Simulation summary

HfMo5Ga2 in P-4m2, lattice fixed to that of HfCr5Ga2
functional: DFT (PBEsol)
remark: doubtful
density of electronic states g(E) within roughly 0.2 eV on either side of the Fermi level: 0.493 states/eV per atom

InAl3N4 in R3m
functional: hybrid DFT (HSE06)
computed smallest direct gap: 2.457 eV

Fe6Co4NiPd in C2/m
functional: DFT-LDA
remark: doubtful: it includes the strain energy of another functional's geometry
E_f: 0.11 eV per atom

VReS3Se in P3m1
functional: HSE06+D3(BJ)
elastic stiffness c44: 39.54 GPa
νH: 0.181

Pt2IrAg in Pmmm
functional: DFT (r2SCAN)
density of electronic states g(E) within roughly 0.2 eV on either side of the Fermi level: 1.167 states/eV per atom
Fermi velocity averaged over the Fermi surface: 2.841 10⁵ m/s
free-carrier plasma energy averaged over all directions: 5.360 eV
ρ × λ (directional average): 7.917 10⁻¹⁶ Ω m²

chalcopyrite CuTlTe2, under biaxial strain of -1.5% in the (001) plane
functional: DFT (r2SCAN)
density of electronic states g(E) within roughly 0.2 eV on either side of the Fermi level: 0.071 states/eV per atom
E_strain: 2.363 meV per atom
direction-averaged in-plane stress σip (positive for tension): -0.821 GPa

Ba2Sc2O5 in P4/mmm, at p = 9 GPa
functional: hybrid DFT (HSE06)
computed smallest direct gap: 3.039 eV

Hf2CrIn in P4/mmm
functional: DFT (r2SCAN)
length of lattice vector a: 3.323 angstrom
c lattice constant: 6.871 angstrom
D_calc: 11.47 g/cc
average nearest-neighbour interatomic distance: 2.846 angstrom
minimum distance from Cr to its nearest neighbors: 2.775 angstrom
maximum distance from Cr to its first-shell neighbors: 2.775 angstrom

ScSbO4 in Cmmm, under biaxial strain of -2% in the (010) plane
functional: MACE-MPA-0 (machine-learned potential)
volume: 11.9 Å^3/atom

L10 NiFe
functional: DFT-LDA
remark: without LO-TO splitting
highest-frequency Γ mode without LO–TO splitting: 301 cm-1

SiO2 in I-42d
functional: DFT (PBEsol)
volume: 15.2 Å^3/atom
observed: SiO2 (P3221): volume 12.56 Å³/atom (298 K, diffraction)

PtB3 in P-6m2
functional: DFT (r2SCAN)
ρ0λ within the basal plane: 12.53 10⁻¹⁶ Ω m²
out-of-plane (c-axis) ρλ product: 5.878 10⁻¹⁶ Ω m²

3R-Lu2CCl2, at p = 3 GPa
functional: SevenNet-l3i5+D3(BJ) (machine-learned potential)
lowest zone-center optical phonon frequency (negative if imaginary): 82.19 cm-1

AsPTe3 in Cm
functional: mBEEF
computed smallest direct gap: 0.485 eV

Zr2Fe2Al in Immm
functional: DFT (PBEsol)
bulk modulus B: 156 GPa

NbFeNiSi2 in I-4m2
functional: optPBE-vdW
density of electronic states g(E) within roughly 0.2 eV on either side of the Fermi level: 0.609 states/eV per atom
arithmetic mean of the Voigt and Reuss shear moduli: 90.57 GPa
Young's modulus (Voigt–Reuss–Hill average): 234.8 GPa
elastic stiffness c11: 292.4 GPa
elastic stiffness c12: 142.3 GPa
elastic stiffness c13: 133.6 GPa

SiGeO4 in Pnc2
functional: DFT (PBEsol)
static relative permittivity: 12.9

HfTaB4 in Immm
functional: MACE-MPA-0 (machine-learned potential)
bulk modulus B: 279 GPa

ZrHf3N4 in I4/mmm
functional: HSEsol
computed band gap: 0.00 eV

Mo2RhNi in P4/mmm
functional: DFT-LDA
volume: 13.3 Å^3/atom

In2MnZnF6 in Fm-3m
functional: PBEsol+U
largest single-site spin moment (m_max): 4.655 μ_B

Li2MgCdAs2 in P-4m2
functional: MN15-L
directional harmonic mean hole mass ⟨1/mh*⟩⁻¹: 0.260 m0

CaBeF4 in I41/a, +3.6% shear strain between [110] and [001]
functional: DFT (r2SCAN)
average nearest-neighbour interatomic distance: 1.691 angstrom
minimum distance from Ca to its nearest neighbors: 2.324 angstrom
maximum distance from Ca to its first-shell neighbors: 2.436 angstrom

AlIn2GaO4F4 in Cm
functional: DFT (r2SCAN)
bulk modulus B: 126 GPa

Cd2HgZnS4 in R3m
functional: LAK
directional harmonic mean hole mass ⟨1/mh*⟩⁻¹: 0.402 m0

Mg4ZnCd3In4 in P-43m
functional: r2SCAN+SOC
computed band gap: 0.00 eV

V3Mo3Au2 in R32
functional: DFT (PBEsol)
volume: 14.8 Å^3/atom

Ta2Ru in Fmmm
functional: HISS
computed band gap: 0.00 eV

SrGaN in P4/nmm, uniaxial strain ε = -1% along [100]
functional: optB88-vdW
computed band gap: 0.00 eV

Y2ZrIr3 in P-3m1
functional: DFT-LDA
volume: 18.4 Å^3/atom

SrAg2Au in R3m
functional: DFT (PBEsol)
density of electronic states g(E) within roughly 0.2 eV on either side of the Fermi level: 0.336 states/eV per atom
Fermi velocity averaged over the Fermi surface: 7.937 10⁵ m/s
arithmetic mean of the Voigt and Reuss shear moduli: 21.40 GPa
Young's modulus (Voigt–Reuss–Hill average): 56.33 GPa
elastic stiffness c11: 114.5 GPa
elastic stiffness c12: 55.79 GPa

Ni2CuSi in I4/mmm
functional: DFT (PBEsol)
elastic stiffness c13: 203.3 GPa
elastic stiffness c33: 256.9 GPa
elastic stiffness c44: 115.5 GPa
free-carrier plasma energy averaged over all directions: 6.613 eV
in-plane Drude plasma frequency: 5.635 eV
bare c-axis plasma frequency ωp,c: 8.226 eV